Calculated properties

Within PBEsol, Pr2O3 (space group P-3m1) (-0.5% uniaxial strain along [0001]) is found to have a near-Fermi-level density of states (DOS, window half-width ≈ 0.2 eV) of 2.248 states/eV per atom, an electron spin polarization in an energy window around E$_{F}$ of 100 %, a maximum local spin moment of 1.857 μB, an energy relative to the unstrained structure of 0.136 meV atom⁻¹ and a uniaxial stress (tension positive) of -0.517 GPa.

Within PBE, ClO$_{4}$Tl (space group F$\bar{4}$3m) (biaxial ε$_{∥}$ = +0.75%, (110) plane) (remark: doubtful) is found to have an effective mass of electrons of 0.79 m_0.

C$_{5}$NbSi$_{4}$ (space group P3m1) was studied in PET-MAD-S 1.6 (machine-learned potential), where its ΔE$_{f}$ equals -0.2 eV atom⁻¹.

wurtzite AlAs (space group P63mc) was studied in GFN1-xTB (tight binding), where its bulk modulus B equals 67 GPa. Experiment gives AlAs (F-43m) a bulk modulus of 74 GPa (X-ray diffraction in a diamond anvil cell).

ordered PbSe$_{0.5}$Te$_{0.5}$ (space group P4mm) (-1% axial strain in the [001] direction) was studied in MACE-MPA-0 (machine-learned potential), where its energy relative to the unstrained structure equals 0.634 meV atom⁻¹ and its uniaxial stress (tension positive) equals -0.620 GPa.

TaSnS2 (space group P63/mmc) was studied in r2SCAN, where its minimum optical phonon frequency ω$_{min}$ at the Γ point (imaginary modes negative) equals 18.31 1/cm.

Within PBE, CdTe$_{3}$Zn$_{2}$ (space group P6$_{3}$mc) is found to have a volume of 32 Å³ per atom.

Within GLLB-SC, NaN3 (space group C2/m) is found to have a calculated direct gap E$_{g}$,dir of 6.739 eV.

Within PBE, InGaAl4N6 (space group Cm) is found to have a calculated direct gap E$_{g}$,dir of 2.128 eV.

Within PET-OMat-S (machine-learned potential), Co4B3 (space group C2/c) is found to have a G$_{Hill}$ of 95.97 GPa, an isotropic Young's modulus in the Voigt–Reuss–Hill (VRH) scheme of 256.4 GPa, a ν (Hill average) of 0.336, an aggregate compressional wave velocity V$_{P}$ of 7.104 km s⁻¹, a transverse wave speed c$_{T}$ in a polycrystalline solid of 3.532 km s⁻¹ and a Θ$_{D}$ (elastic) of 583.6 K.

wurtzite ZnO (space group P63mc) (-1.6% uniaxial strain along [1-100]) was studied in MACE-MPA-0 (machine-learned potential) (remark: without LO-TO splitting), where its highest optical phonon frequency at Γ equals 508 1/cm. Experiment gives ZnO (P63mc) a highest zone-centre phonon of 552 cm⁻¹ (the silent B1 mode, at 10 K, by inelastic neutron scattering, on a single crystal).

Within optB86b-vdW, trigonal ordered GaTe₀.₅Se₀.₂₅S₀.₂₅ (space group P3m1) is found to have a calculated direct gap E$_{g}$,dir of 0.474 eV.